Computed values

r²SCAN run on wurtzite AlAs in P6₃mc, hexagonal finished: mean atomic volume = 23.0 Å3/atom; vs observed: AlAs (F-43m): volume 22.67 Å³/atom (diffraction)
SevenNet-0 (machine-learned potential) run on Mn3IrN in Pm-3m, -0.5% biaxial strain in the (001) plane finished: strain energy = 0.175 meV atom⁻¹, mean biaxial stress (tension positive) = -0.465 GPa